1. Au2NiF5 (space group No. 63): PBE+U mean atomic volume 14.5 Å3/atom
2. Ba4P2FCl (space group C2/m), +1% biaxial strain in the (010) plane, other dimensions held: DFT-PBEsol average nearest-neighbor distance ⟨d_NN⟩ 3.152 angstrom, shortest bond length from Ba to its first coordination sphere 3.129 angstrom, longest Ba bond length in the first coordination shell 3.298 angstrom
3. ordered Hf0.5Zr0.5Si4C5 (space group No. 8): PET-OMat-S (machine-learned potential) Hill shear modulus 108.2 GPa, Young's modulus E in the Hill approximation 271.8 GPa
4. NiSi2 (space group Fm-3m), +2% biaxial strain in the (001) plane: DFT-PBEsol calculated band-gap energy 0.00 eV
5. B2 ScAl (space group Pm-3m), -1.5% biaxial strain in the (001) plane: DFT-PBEsol mean atomic volume 18.6 Å3/atom
6. FePd3 (space group Pmmm): DFT (LDA) net magnetization 0.96 μ_B/atom; vs lab value: FePd3 (Pm-3m): saturation moment per atom 1.147 μB (experimental moment per unit cell)
7. ordered W0.5Mo0.5Te2 (space group No. 187), -0.8% isotropic strain within the (0001) plane: rev-vdW-DF2 lattice parameter a 3.521 angstrom, c-axis length 14.16 angstrom, D_calc 8.628 g cm⁻³, average nearest-neighbor distance ⟨d_NN⟩ 2.736 angstrom, shortest bond length from Mo to its first coordination sphere 2.734 angstrom, longest Mo bond length in the first coordination shell 2.734 angstrom
8. Ga2AlNSb2 (space group I-4m2): DFT-PBE lattice parameter a 3.979 angstrom, c-axis length 17.38 angstrom, D_calc 5.116 g cm⁻³, average nearest-neighbor distance ⟨d_NN⟩ 2.398 angstrom, shortest bond length from Sb to its first coordination sphere 2.617 angstrom, longest Sb bond length in the first coordination shell 2.654 angstrom
9. Ni3Cu3Sn2 (space group P-6m2): DFT-r2SCAN calculated band-gap energy 0.00 eV
10. ZrN (space group No. 194), +1.5% isotropic strain within the (10-10) plane: revPBE (remark: doubtful) Fermi-surface average of v_F 4.489 10⁵ m/s
11. YAlO3 (space group No. 167), +2.25% isotropic strain within the (0001) plane: HSE06@PBE calculated band-gap energy 6.69 eV
12. MgLuIn3Ga3 (space group P-4m2): PET-OMat-S (machine-learned potential) compression modulus 53 GPa